Simulation summary

Crystal; Symmetry; System; Functional; Remark; Result; experiment
manganese(III) oxide; R-3c, no. 167; -; GGA-PBEsol; -; calculated bandgap energy 0.00 eV; Mn2O3 (ζ, perovskite, P-1): band gap = 0.45 eV (direct)
HfTe; P4/nmm, no. 129; under biaxial strain of +2.4% in the (001) plane; LDA (VWN); -; calculated bandgap energy 0.00 eV; -
Be8CoIrAl2; P-4m2, no. 115; -; r²SCAN; -; "E_onset (α = 10 μm⁻¹) 1.088 eV; reflectivity at 589 nm 48.55 %; n(589 nm) 4.746; imaginary part of the refractive index at 589 nm 1.971; n(193 nm) 2.066; imaginary part of the refractive index at 193 nm 2.608"; -
strontium pyroniobate; Cmc21, no. 36; uniaxial [001] strain of -0.8%; HSE; -; calculated lowest direct band-gap energy E_dir 4.285 eV; unstrained Sr2Nb2O7 (layered perovskite, Cmc21): band gap = 4.0 eV
Au3Si; Pm-3m; -; rev-vdW-DF2; -; bulk modulus B 130 GPa; -
Pb4H6Cl10Si4; P-1; -; HSE06+D3(BJ); -; volume per atom 24.7 Å³ per atom; -
Cd2OTe; I-42d, no. 122; under biaxial strain of -1.5% in the (100) plane; GGA-PBEsol; -; "near-Fermi-level density of states (DOS, window half-width ≈ 0.2 eV) 0.143 states/eV per atom; strain energy 1.439 meV atom⁻¹; ⟨σ∥⟩ (tension positive) -0.651 GPa"; -
cubic antiperovskite Ca3GeO; Pm-3m, no. 221; under biaxial strain of +2% in the (001) plane; r²SCAN; doubtful: the gap is so narrow that the bands may be crossed or inverted; calculated lowest direct band-gap energy E_dir 0.079 eV; Ca3GeO (Imma): optical gap = 0.8 eV (from a Tauc plot for a direct gap, at room temperature, by diffuse reflectance, on a pressed powder)
Ba3CaTe2Se2; Cmmm, no. 65; -; HSE; -; volume per atom 37.7 Å³ per atom; -
NbSeSH; R3m, no. 160; uniaxial [11-20] strain of -1.5%; HSE06+D3; -; volume per atom 15.5 Å³ per atom; -
GaAl4NAs4; Imm2; -; GGA-PBEsol; -; near-Fermi-level density of states (DOS, window half-width ≈ 0.2 eV) 0.022 states/eV per atom; -
carbon dioxide; Pbcn, no. 60; under biaxial strain of -1.5% in the (100) plane; r2SCAN+D3(BJ); without LO-TO splitting; highest optical phonon frequency at Γ 2407 cm⁻¹; CO2 (alpha-CO2 (cubic), Pa-3): highest zone-centre phonon = 2344 cm⁻¹ (film, 65 K, infrared transmission spectroscopy)
Zr3Au2In; P4/mmm; +1% uniaxial strain along [001]; DFT-LDA; -; volume per atom 19.3 Å³ per atom; -
CaN6; Fddd, no. 70; under biaxial strain of -2.4% in the (100) plane; HSE; -; "unit cell dimension a 6.040 angstrom; b-axis lattice constant 10.83 angstrom; cell parameter along the c axis 11.17 angstrom; density 2.256 g/cm3; average nearest-neighbour interatomic distance 1.360 angstrom; shortest center-to-vertex distance in the Ca coordination polyhedron 2.508 angstrom"; "CaN6 (Fddd): a = 5.954, b = 11.036, c = 11.331 Å (single crystal, single-crystal X-ray diffraction, on the paper's own axes); unstrained CaN6 (Fddd): density = 2.2 g/cm³"
MgIr2Sn2; Pmmn, no. 59; -; SevenNet-l3i5 (machine-learned potential); -; formation enthalpy -0.36 eV atom⁻¹; -
bismuth manganite; C2/c, no. 15; ISPIN = 1; r²SCAN; -; "near-Fermi-level density of states (DOS, window half-width ≈ 0.4 eV) 1.016 states/eV per atom; energy relative to the FM-initialized state 2179 meV per Mn atom"; -
CdCoSe2; P-4m2, no. 115; -; r2SCAN+rVV10; not the ground state; bulk modulus B 27 GPa; -
Cs2KVBr6; Fm-3m, no. 225; ferromagnetic (111) sheets with alternating magnetization; r²SCAN; -; magnetic moment per atom 0.00 μ_B/atom; -
SrCuBi; P4/nmm, no. 129; -; GGA-PBEsol; -; "Hill-averaged shear modulus GH 23.40 GPa; VRH Young's modulus 59.54 GPa; elastic modulus C11 78.98 GPa; elastic modulus C12 24.48 GPa; elastic modulus C13 28.70 GPa; elastic modulus C33 70.62 GPa"; -
Ga3Sc2In2N7; I4/mmm, no. 139; -; HSE; -; calculated bandgap energy 1.83 eV; -
C5H5ClIAs; P21/m, no. 11; -; r²SCAN; -; calculated lowest direct band-gap energy E_dir 2.718 eV; -
alpha-tungsten monoboride; -; under biaxial strain of +1% in the (110) plane; PET-OMat-S (machine-learned potential); -; volume per atom 10.6 Å³ per atom; unstrained WB (I41/amd): volume = 10.27 Å³/atom (diffraction)
Fe3Co3Pt2; Pmm2, no. 25; -; PBEsol+DMFT; -; "largest long-lived d-shell local moment in the paramagnetic state 1.994 μ_B; largest instantaneous d-shell moment m_inst 2.493 μ_B"; -
TiRuAl2; F-43m, no. 216; under biaxial strain of +0.75% in the (111) plane; GW (G₀W₀@HSE06); -; calculated lowest direct band-gap energy E_dir 0.609 eV; -
WAu3; Pmmn; +1.5% uniaxial strain along [010], other dimensions held; HSE12; -; near-Fermi-level density of states (DOS, window half-width ≈ 0.2 eV) 0.697 states/eV per atom; -
ZrNbCN; Pmma, no. 51; under biaxial strain of +0.5% in the (001) plane; r²SCAN; -; "longest C–neighbour distance in the first coordination sphere 2.312 angstrom; lattice strain Δd/d0 of the (001) planes -0.279 %"; -
Be2Cd3SSe4; I-4m2, no. 119; under biaxial strain of +3% in the (001) plane; evGW0@r2SCAN; -; calculated lowest direct band-gap energy E_dir 2.265 eV; -
chalcopyrite copper gallium sulfide; -; uniaxial [100] strain of +1.5%; HSE; -; electron band mass 0.19 mₑ; unstrained CuGaS2 (I-42d): electron mass = 0.13 m_e (phase-shift-difference)
ZrCo5; F-43m, no. 216; -; GGA-PBEsol; without LO-TO splitting; highest optical phonon frequency at Γ 377 cm⁻¹; -
W3NbAl2N2; P3m1, no. 156; -; AM05; doubtful: it includes the strain energy of another functional's geometry; formation enthalpy -0.32 eV atom⁻¹; -
WCr2PtC; P4/mmm, no. 123; under biaxial strain of +0.5% in the (001) plane; SevenNet-l3i5 (machine-learned potential); -; "strain energy 0.957 meV atom⁻¹; ⟨σ∥⟩ (tension positive) 2.425 GPa"; -
K2Cd2STeSe; Cm, no. 8; -; GGA-PBEsol; -; volume per atom 30.9 Å³ per atom; -